C1 Cd1 Hf2 in R3m / DFT (r2SCAN) / lowest optical-branch frequency at the BZ center (negative for an imaginary mode): 70.48 cm⁻¹
Ag1 Au1 Zr2 in Cmmm / hybrid DFT (HSE06) (remark: doubtful: it relaxed to a cell whose proportions differ from the given one's by over 8%) / volume per atom: 19.7 Å3/atom
Cu1 Ru1 Ta2 in Cmmm / hybrid DFT (HSE06) (remark: without LO-TO splitting) / ω_max(Γ): 221 cm⁻¹
Ge1 S1 Se1 in I2_12_12_1 / DFT (PBEsol) (remark: doubtful) / hole effective mass (harmonic mean over directions): 0.483 m_0
La2 O1 Y2 in P4/mmm / optB88-vdW / volume per atom: 26.4 Å3/atom
Mg1 N1 Sr2 Zn1 in P4/mmm / DFT (r2SCAN) / near-Fermi-level density of states (DOS, window half-width ≈ 0.2 eV): 0.655 states/eV per atom / Drude ħω_p (rms average over x, y and z): 3.312 eV / free-carrier plasma energy in the ab plane: 3.404 eV / intraband plasma energy for polarisation parallel to the c axis: 3.121 eV / directionally averaged resistivity–mean free path product: 19.86 10⁻¹⁶ Ω m² / in-plane ρλ product: 18.80 10⁻¹⁶ Ω m²
Mo2 Rh1 Ti3 in P4/mmm / rev-vdW-DF2 / calculated electronic band gap: 0.00 eV
Hg1 S2 Te1 Zn2 in P3m1 / Stillinger-Weber (force field) / lowest optical-branch frequency at the BZ center (negative for an imaginary mode): 55.25 cm⁻¹
Cd1 Mg1 Se4 Zn2 in P3m1 / DFT (r2SCAN) / volume per atom: 25.1 Å3/atom
ReO3-type CaZrF6 / hybrid DFT (HSE06) / lowest optical-branch frequency at the BZ center (negative for an imaginary mode): 34.46 cm⁻¹
C2 Co1 Lu1 in Amm2, strained +2.25% in shear between [001] and [010] / hybrid DFT (HSE06) / lowest optical-branch frequency at the BZ center (negative for an imaginary mode): 164.1 cm⁻¹
chalcopyrite ZnSnN2 in I-42d, at 2.5 GPa / DFT (r2SCAN) (remark: without LO-TO splitting) / ω_max(Γ): 673 cm⁻¹
Ag1 Au1 Br2 Cl2 in P-1 / r²SCAN+D3(BJ)-ATM+SOC / E_mix (ref. AgAuCl4 and AgAuBr4, both C2/c): 2.465 meV/atom
Cd1 Hg5 S2 Se4 in P1 / DFT (r2SCAN) (remark: without LO-TO splitting) / ω_max(Γ): 263 cm⁻¹
CsRbK2I4 in P2/m / hybrid DFT (HSE06) / formation energy from the elements: -1.71 eV atom⁻¹
Br3 Cs4 Cu1 in Cmmm / DFT (PBEsol) (remark: doubtful) / hole effective mass (harmonic mean over directions): 1.915 m_0
Nb2 O12 Sc5 in C2/m, (100) plane strained biaxially by -1.5% / PBEsol+DMFT / calculated electronic band gap: 0.00 eV
As3 Ba1 Mg2 P1 Sr3 in Cm / DFT (r2SCAN) / electron band mass: 0.42 m_0
trigonal Se in P3_121, (11-20) plane strained biaxially by +1.6% / PBEsol on HSE06 bands + spin-orbit coupling / directionally averaged electron mobility at room temperature: 336.0 cm² V⁻¹ s⁻¹ / mean mobility of electrons parallel to the strained plane at room temperature: 391.2 cm² V⁻¹ s⁻¹ / electron mobility μ⊥ (perpendicular to the strained plane, T = 300 K): 225.7 cm² V⁻¹ s⁻¹ [lab value: unstrained Se (P3121): electron mobility = 2 cm²/(V s) (293 K)]
Cu1 La2 Pd1 in P4/mmm / PET-OMat-S (machine-learned potential) / elastic constant C44: 9.89 GPa / ν_VRH: 0.402 / polycrystalline longitudinal sound velocity: 3.145 km/s / polycrystalline shear wave velocity: 1.273 km/s / ΘD (elastic): 147.4 K
Ba2Mg2P2O in I4/mmm / hybrid DFT (HSE06) / calculated electronic band gap: 1.04 eV
Ba1 Fe1 O3 in Pm-3m / PET-OMat-S (machine-learned potential) / volume per atom: 13.1 Å3/atom [lab value: Ba1 Fe1 O3 (R3m): volume = 13.08 Å³/atom (293 K, diffraction)]
BaSrH3I in C2/m / PET-OMat-S (machine-learned potential) / lowest optical-branch frequency at the BZ center (negative for an imaginary mode): 48.82 cm⁻¹
Cs2PtI6 in Fm-3m / hybrid DFT (HSE06) / volume per atom: 44.5 Å3/atom [lab value: volume = 38.59 Å³/atom (diffraction)]